DFT results

1. Cu<sub>3</sub>AsO<sub>3</sub> (R3c, rhombohedral), NSP calculation: r²SCAN+U K<sub>0</sub> 19 GPa
2. CsFe2Te2 (Cmmm): r²SCAN K<sub>0</sub> 30 GPa
3. Sc2Ge2SeS4 (P-3m1): r²SCAN K<sub>0</sub> 32 GPa
4. Rh<sub>2</sub>CaO<sub>4</sub> (Pnma, orthorhombic): r²SCAN K<sub>0</sub> 203 GPa
5. WZnN<sub>2</sub> (P6<sub>3</sub>/mmc, hexagonal): r²SCAN K<sub>0</sub> 289 GPa
6. NiAs-type BeSe: r²SCAN+rVV10 K<sub>0</sub> 94 GPa [measured: BeSe (zinc blende (B3), F-43m): bulk modulus = 92.2 GPa (powder, 300 K)]
7. NbCu<sub>2</sub>CsTe<sub>4</sub> (C2, monoclinic): r²SCAN+rVV10 K<sub>0</sub> 21 GPa
8. BiPtMg (F-43m, cubic): LDA K<sub>0</sub> 99 GPa